Computed values

compound	space group	system	theory	remark	result	measured
HfVSn2S8	P3m1	spins alternating (0001) planes	rVV10	-	density 4.536 g/cm³; mean distance to the nearest neighbour 2.553 Å	-
Hf2TaSe3Te3	P3m1	-	r²SCAN	doubtful: it includes the strain energy of another functional's geometry	energy of formation -1.03 eV per atom	-
Ga2AlAs2P	P3m1	-	PET-OMAD-S (machine-learned potential)	-	volume 21.9 Å³ per atom	-
β-TeO3	-	-	r²SCAN	-	volume 11.5 Å³ per atom	volume = 11.35 Å³/atom (diffraction)
MgHg3S4	P-43m	-	BLYP	-	lowest optical phonon at the zone centre (negative if imaginary) 24.73 cm⁻¹	-
Ba5BiAsO2	Cm	on the lattice of Ba5BiSbO2	rMS-RPBEl	-	calculated band gap 1.30 eV	-
Sr3Al2Cd4	C2/m	-	GGA-PBEsol	-	density of states within about 0.2 eV of the Fermi level 0.519 states/eV per atom; shear modulus (Hill average) 22.55 GPa; Young's modulus (Hill average) 56.53 GPa; Poisson's ratio (Hill average) 0.254; longitudinal speed of sound in a polycrystal 3.618 km/s; transverse speed of sound in a polycrystal 2.079 km/s	-
SnC	P21/m	at 2.5 GPa	PET-OMat-S (machine-learned potential)	-	volume 16.3 Å³ per atom	-
Sr2SnO4	P21/c	+0.8% uniaxial strain along [010]	SevenNet-0 (machine-learned potential)	-	energy relative to the unstrained cell 0.353 meV/atom; uniaxial stress, positive in tension 0.794 GPa	-
ordered LiAuSe0.5S0.5	C2/m	+0.5% biaxial strain in the (010) plane	HSE06	-	density 5.966 g/cm³; mean distance to the nearest neighbour 2.403 Å; shortest distance from Li to its first shell of neighbours 2.438 Å; longest distance from Li to its first shell of neighbours 3.173 Å; strain normal to the (010) plane -0.464 %	-
Mg2GeO4	C2/m	on the lattice of Mg2SnO4	GGA-PBEsol	doubtful: a control may not isolate what it is meant to, or may not be quite as described	onset of strong absorption (10 per μm) 4.146 eV; reflectance at 589 nm 10.38 %; refractive index at 589 nm 1.950; refractive index at 193 nm 2.297; extinction coefficient at 193 nm 0.538	unstrained Mg2GeO4 (spinel, Fd-3m): refractive index = 1.768 (at 589 nm)
BaCrO4	I41/a	at 2.5 GPa	B1WC	-	calculated band gap 4.04 eV	BaCrO4 (Pnma) at ambient pressure: band gap = 2.63 eV (powder, UV-visible diffuse reflectance)
NiN4H6O4	C2/m	-	revPBE0	-	calculated smallest direct gap 4.913 eV; median energy of the optical transitions 11.71 eV	-
ThTlLiSe3	Cmcm	-	Hartree-Fock	-	median energy of the optical transitions 10.85 eV	-
GdC2	C2/m	-	r²SCAN	-	longitudinal speed of sound in a polycrystal 4.947 km/s; transverse speed of sound in a polycrystal 2.618 km/s; elastic Debye temperature 364.7 K	-
ZrRuFeSn	F-43m	on the lattice of ZrRuFeGe	GGA-PBEsol	-	calculated band gap 0.00 eV	-
Fe3PdNi12	P4/mmm	-	HISS	doubtful: the cell isn't fully relaxed	density of states within about 0.4 eV of the Fermi level 0.187 states/eV per atom; spin polarisation near the Fermi level -5.63 %; largest spin moment on one atom 3.595 μB	-
MgIrSn2	Cmcm	-	r2SCAN+rVV10	-	density of states within about 0.2 eV of the Fermi level 0.262 states/eV per atom	-
PbVO3	P21/m	-	HSE06	-	calculated band gap 2.80 eV	-
ordered Cd0.2Zn0.8S0.4Se0.6	R3m	-	PET-OMat-S (machine-learned potential)	-	shear modulus (Hill average) 25.60 GPa; Young's modulus (Hill average) 66.76 GPa; elastic constant C11 95.63 GPa; elastic constant C12 38.43 GPa; elastic constant C13 33.63 GPa; elastic constant C33 108.4 GPa	-
HfTa3Mo4	P4/mmm	-	PBEsol+DMFT	-	calculated band gap 0.00 eV	-
Mn3Fe2Pt	P3m1	-	HISS	not the ground state	density of states within about 0.2 eV of the Fermi level 0.380 states/eV per atom; spin polarisation near the Fermi level -37.34 %; largest spin moment on one atom 4.275 μB	-
ordered Mg0.25Cd0.75O	Cmmm	Immm order	SevenNet-0 (machine-learned potential)	-	volume 12.8 Å³ per atom	-
GeI3	R-3	+3% biaxial strain in the (10-10) plane	evGW0@r2SCAN	-	calculated band gap 4.35 eV	-
Ga5B3N7Sb	P3m1	-	HSE06	-	calculated band gap 0.00 eV	-
C7H7NO2Te4	P21/c	-	rMS-RPBEl	-	mean electron mass 3.62 electron masses	-
rhombohedral Bi2Se3	R-3m	+1.5% uniaxial strain along [1-100]	PET-OMat-S+D3(BJ) (machine-learned potential)	-	energy relative to the unstrained cell 1.072 meV/atom; uniaxial stress, positive in tension 0.818 GPa	-
V3NbFe2	P4/mmm	-	GGA-PBEsol	-	lattice constant a 2.924 Å; lattice constant c 8.946 Å; density 7.759 g/cm³; mean distance to the nearest neighbour 2.519 Å	-
C18H8N4O2	C2/m	-	HSE06+D3	-	volume 9.9 Å³ per atom	volume = 10.04 Å³/atom (296 K, diffraction)
Fr4CdP2	R-3m	-	DD-RSH-CAM	-	calculated smallest direct gap 1.587 eV	-
Ta2SnO6	C2/c	+2% uniaxial strain along [010], other dimensions held	HSE06	-	calculated band gap 3.20 eV	-
HfTi2Cr2N5	R-3m	-	r²SCAN	not the ground state	calculated band gap 0.00 eV	-